Calculated properties

Crystal; Space group; System; Functional; Remark; Result; experiment
Co2Cu2Ni; P-1, No. 2; ordered, space group P-1, 61% unlike pairs; HSE; doubtful: it includes the strain energy of another functional's geometry; relative energy E_rel (reference: C2/m ordering) -4.817 meV per atom; -
MgIrRuCoC; Pmmm, No. 47; -; DFT-LDA; -; ΔH_f -0.06 eV/atom; -
PbBi2S4; R-3m, No. 166; under biaxial strain of -3% in the (0001) plane, other dimensions fixed; evGW@r2SCAN; -; calculated min. direct gap 1.126 eV; -
TaPt7; Fm-3m; -; HSE; -; density of electronic states g(E) within roughly 0.2 eV on either side of the Fermi level 0.726 states/eV per atom; -
BeHg3S4; P-43m; -; TPSS; -; ΔH_f -0.31 eV/atom; -
In4AlN3As2; Cm, No. 8; -; PET-OMAD-S (machine-learned potential); -; min. optical phonon freq. at Γ (imag. as negative) 51.79 cm^-1; -
WAlO4; Cmmm; -0.75% uniaxial strain along [010]; HSE; -; "density of electronic states g(E) within roughly 0.2 eV on either side of the Fermi level 0.057 states/eV per atom; strain energy 0.693 meV per atom; uniaxial stress (+ tensile, − compressive) -2.968 GPa"; -
Zr2TiC2; P4/mbm, No. 127; -; PET-OMAD-S (machine-learned potential); -; ΔH_f -0.54 eV/atom; -
Sr3MgZr4O12; P-42m, No. 111; -; GGA-PBEsol; -; ΔH_f -3.27 eV/atom; -
orthorhombic calcium zirconium trioxide; Pnma, No. 62; at a pressure of 4 GPa; HSE; -; calculated min. direct gap 5.740 eV; -
RuAl2; I4/mmm, No. 139; under uniaxial strain of +1% in the [001] direction, other dimensions fixed; HSE; -; "strain energy 0.982 meV per atom; uniaxial stress (+ tensile, − compressive) 2.851 GPa"; -
MgCdB4; Cm; -; r²SCAN; -; "density of electronic states g(E) within roughly 0.4 eV on either side of the Fermi level 0.203 states/eV per atom; relative energy E_rel (reference: Pmmm ordering) -2.833 meV per atom"; -
Ti3Ga4; Immm; -; GGA-PBEsol; -; volume 15.4 A^3/atom; -
UIrGa5; P4/mmm; -; DFT-LDA; -; largest on-site spin moment 1.389 μB; -
X2-Y2SiO5; C2/c; +2% biaxial strain in the (001) plane; HSE; -; calculated min. direct gap 6.371 eV; unstrained Y2SiO5 (C2/c): optical gap = 6.69 eV (8 K)
Nb2NiPt; P2/m, No. 10; +1.5% isotropic strain within the (001) plane; DFT-LDA; -; density of electronic states g(E) within roughly 0.2 eV on either side of the Fermi level 0.992 states/eV per atom; -
LiAg2TaSe4; P-42m, No. 111; -; GGA-PBEsol; without LO-TO splitting; top zone-centre optical mode 398 cm^-1; -
C5H12Cl2N2Pd; P212121, No. 19; -; DFT-LDA; -; calculated band gap E_g 2.10 eV; -
NpRh2Si2; I4/mmm, No. 139; -; SevenNet-l3i5 (machine-learned potential); -; volume 16.4 A^3/atom; -
LaLuGeN2O2; P3m1, No. 156; -; GGA-PBEsol; -; "lattice parameter a 3.800 angstrom; length of lattice vector c 9.071 angstrom; density ρ 6.537 g/cm3; average nearest-neighbor distance 2.004 angstrom"; -
RuRhCo; P3m1, No. 156; -; GGA-PBEsol; -; magnetic moment per atom 0.60 Bohr magnetons per atom; -
Fe3Pt4Si; I4/mmm, No. 139; at the lattice parameters of Fe3Co4Si; GGA-PBEsol; -; "average nearest-neighbor distance 2.397 angstrom; average nearest-neighbor distance at the 14-coordinate Pt site 2.571 angstrom"; -
SnReF6; R-3, No. 148; -; SevenNet-l3i5 (machine-learned potential); -; "arithmetic mean of the Voigt and Reuss shear moduli 4.19 GPa; VRH-averaged elastic modulus E 10.39 GPa; C11 8.44 GPa; C12 1.13 GPa; C13 13.11 GPa; C33 39.39 GPa"; -
Fe3Co2Pt6Ni; Amm2, No. 38; at a pressure of 3 GPa; PBEsol+DMFT; -; calculated band gap E_g 0.00 eV; -